r²SCAN predicts that tetragonal Rh4 Sb1 Zn3 (I4/mmm, No. 139) has a density of 10.73 g/cm³, an energy above competing phases of -2 meV/atom, a cohesive energy of 4.10 eV/atom and a states at Fermi level of 0.18 per eV per atom.
Experimentally, SrTiO3 (cubic perovskite, Pm-3m) has an ionisation energy of 7.5 eV ((001) face, photoelectron spectroscopy). r²SCAN+rVV10 gives the (110) face of cubic SrTiO3 (Pm-3m, No. 221) an ionization potential of 6.38 eV.
r²SCAN predicts that monoclinic C3 Hf2 Ti2 (C2/m, No. 12) has a shear modulus of 151 GPa and a Young's modulus of 359 GPa.
r²SCANh predicts that tetragonal In2 P4 Sn1 Zn1 (I-42m, No. 121) has a computed band gap of 1.60 eV.
PBEsol predicts that monoclinic Hg1 Mg2 Se3 (Cc, No. 9) (temperature: 300) has a mean lattice thermal conductivity with one isotope of each element at 300 K by the Boltzmann equation in PBEsol of 1.42 W/(m K), a share of the heat-carrying phonons' scattering that is by four-phonon collisions at 300 K by the Boltzmann equation in PBEsol of 27.0 % and a free path beyond which half of the heat is carried at 300 K by the Boltzmann equation in PBEsol of 63.7 nm.
r²SCAN+rVV10 gives cubic Pd1 Sc2 (Fd-3m, No. 227) a shear modulus of 35 GPa and a Young's modulus of 93 GPa.
r²SCAN gives NbNiB2 (Pnma) a ratio of the second-greatest to the greatest of the three principal plasma energies of 0.83, a share of sunlight that a flat surface absorbs of 44 %, a transmittance of daylight through a film 200 nm thick of 0.00 %, a plasmonic quality −ε1/ε2 at 555 nm of 0.00, a reflectance at 555 nm of 53 % and a contrast of the reflectance between polarisations at 555 nm of 3 points.
HSEsol, of the electrons alone, at long wavelengths gives orthorhombic Al2 Ba3 Sb4 (Pnma, No. 62) a birefringence of 0.133 and a refractive index of 3.184.
Boltzmann equation in r²SCAN gives rhombohedral Al2 Ca3 O6 (R3c, No. 161) (temperature: 300) a mean lattice thermal conductivity at 300 K by the Boltzmann equation in r2SCAN of 1.60 W/(m K), a lattice thermal conductivity in r2SCAN at 300 K in the worst direction of 1.59 W/(m K), a ratio of the lattice thermal conductivity in r2SCAN at 300 K in the best direction to that in the worst of 1.03, a mean width of the phonons, as a share of their frequency, in r2SCAN at 300 K of 4.4 % and a share of the lattice thermal conductivity that is tunnelling between modes at 300 K by the Boltzmann equation in r2SCAN of 62.55 %.
r²SCAN gives the (211) face of cubic Ru3 Si7 (Im-3m, No. 229) a work function of 4.70 eV.
r²SCAN gives the (11-20) face of rhombohedral Al1 B6 O18 Sc1 Sr6 (R-3, No. 148) an ionization potential of 3.82 eV.
r²SCAN gives monoclinic Hg1 S3 Sn1 (P21/m, No. 11) a net moment of 0.00 μB per atom.
r²SCAN predicts that orthorhombic Al1 As2 K2 Na1 (Ibam, No. 72) has a lattice thermal conductivity along a at 300 K by the Boltzmann equation in r2SCAN of 2.06 W/(m K), a lattice thermal conductivity along b at 300 K by the Boltzmann equation in r2SCAN of 1.23 W/(m K), a lattice thermal conductivity along c at 300 K by the Boltzmann equation in r2SCAN of 3.20 W/(m K), a free path beyond which half of the heat is carried at 300 K by the Boltzmann equation in r2SCAN of 17.0 nm, a mean lattice thermal conductivity with one isotope of each element at 300 K by the Boltzmann equation in r2SCAN of 2.17 W/(m K) and a share of the heat-carrying phonons' scattering that is by four-phonon collisions at 300 K by the Boltzmann equation in r2SCAN of 10.9 %.
r²SCAN predicts that the (10-1) face of monoclinic As2 Hg1 O8 Ti1 (C2/m, No. 12) has a surface energy of 0.49 J/m².
r²SCAN, with independent particles predicts that YRh3As2 (C2/m) has a film's extinction coefficient k at 193 nm of 1.76 and a film's refractive index n at 193 nm of 1.92.
In experiments on HgIn2Te4 (defect stannite, I-42m), the electronic permittivity is 8.53 (single crystal, along c, 300 K, infrared reflectivity). r²SCAN gives defect chalcopyrite HgIn2Te4 (I-4, No. 82) an electronic permittivity of 9.45, a lowest optical vibration at Γ of 38 cm⁻¹, a highest vibration at Γ, with the longitudinal shift of 179 cm⁻¹ and a largest principal static permittivity of 14.1.
a learned potential, quasi-harmonic to first order, on a structure that the potential relaxed and DFT didn't gives orthorhombic Cu2 Ni1 O3 (Pmmn, No. 59) a mean linear thermal expansion at 300 K by a learned potential of 9.3 10⁻⁶/K, a mean linear thermal expansion from 300 to 1000 K by a learned potential of 10.5 10⁻⁶/K, a mean Grüneisen parameter at 300 K by a learned potential of 0.96, a thermal pressure coefficient at 300 K by a learned potential of 3.28 MPa/K, a thermal expansion along a at 300 K by a learned potential of 4.9 10⁻⁶/K and a thermal expansion along b at 300 K by a learned potential of 9.6 10⁻⁶/K.
phonons alone in PBEsol, with the spins held in order, at 300 K gives cubic Al1 Co1 Fe2 (F-43m, No. 216) a phonon-limited resistivity at 300 K of 12.35 μΩ cm and a phonon-limited mean free path of electrons at 300 K of 14.8 nm.
r²SCAN predicts that BiMnO3 (Pnma) has a volume of 11.9 Å³ per atom.
HSE06 predicts that orthorhombic As1 Bi1 Ca2 O6 (Cmc21, No. 36) has a computed least direct gap of 4.58 eV.
HSE06 gives tetragonal Ag1 Cu1 Ga1 In1 Te4 (I-4, No. 82) a computed least direct gap of 1.05 eV.
r²SCAN+rVV10 gives the (11-20) face of rhombohedral Mg4 Te5 Zn1 (R3m, No. 160) an ionization potential of 5.89 eV.
Boltzmann equation in r²SCAN+rVV10 predicts that orthorhombic Ge1 Te3 Zr1 (Pnma, No. 62) has a share of the lattice thermal conductivity that is tunnelling between modes at 300 K by the Boltzmann equation in r2SCAN of 5.12 %, a ratio of the best direction's lattice thermal conductivity to the worst's at 300 K by the Boltzmann equation in r2SCAN of 8.00, a lattice thermal conductivity in its worst direction at 300 K by the Boltzmann equation in r2SCAN of 0.47 W/(m K), a mean width of the phonons, as a share of their frequency, at 300 K by the Boltzmann equation in r2SCAN of 2.12 %, a mean lattice thermal conductivity at 300 K by the Boltzmann equation in r2SCAN of 1.60 W/(m K) and a mean lattice thermal conductivity in r2SCAN with dispersion forces at 300 K in grains of 50 nm of 1.1 W/(m K).
PBEsol gives Sc4Mg3Zn (P4/mmm) an energy of formation of -0.11 eV per atom.